Computed values

compound & symmetry & case & method & remark & result & experiment \\
\hline
rock-salt YS & Fm-3m, No. 225 & - & r2SCAN+rVV10 & - & shear elastic modulus 50 GPa; Young's modulus of elasticity 129 GPa & shear modulus 48.88 GPa (NaCl type, polycrystal), Young's modulus 125.5 GPa (single crystal, isotropic average of ultrasonic single-crystal elastic constants) \\
AlGeTe$_3$ & P-31m, No. 162 & - & DFT-HSE06 & - & theoretical minimum direct band gap 1.86 eV; theoretical band gap with SOC 1.57 eV; volumetric mass density 4.95 g/cm^3; energy above the convex hull of competing phases 1 meV/atom & - \\
Cu8Mg16PdIn7Se32 & P1 & - & r2SCAN+rVV10 & - & volume per atom 25.0 Å3/atom & - \\
BiHg$_4$S$_2$Cl$_5$ & P2$_1$, No. 4 & - & r2SCAN+rVV10 & - & enthalpy of formation -0.76 eV per atom & - \\
Tm$_2$V$_3$Ge$_4$ & Pnma, No. 62 & (010) surface plane & DFT-r2SCAN & on (010), with the saddle 0.39 eV below the gas & r2SCAN activation energy for NH$_3$ dissociation from the gas phase 0.00 eV & - \\
ZrSn$_2$ & Fddd, No. 70 & - & DFT-r2SCAN & - & shear elastic modulus 61 GPa; Young's modulus of elasticity 150 GPa & - \\
Na2ZrI6 & R-3 & - & DFT-HSE06 & - & theoretical minimum direct band gap 2.67 eV; theoretical band gap with SOC 2.32 eV & - \\
Sb$_3$AsTe$_6$ & P2$_1$/m, No. 11 & - & DFT-r2SCAN & - & minimum swap energy ΔE$_{swap}$ over pairs of unlike atoms -0.13 eV & - \\